We ran HSE06+D3 on GaInAg₂S₄ [I4̄] and found that its volume is 22.3 Å³/atom.
In experiments on Sb2Te3 (R-3m), the volume is 31.97 Å³/atom (302 K, diffraction). We ran r2SCAN+D4 on rhombohedral Sb2Te3 [R-3m] and found that its volume is 33.1 Å³/atom.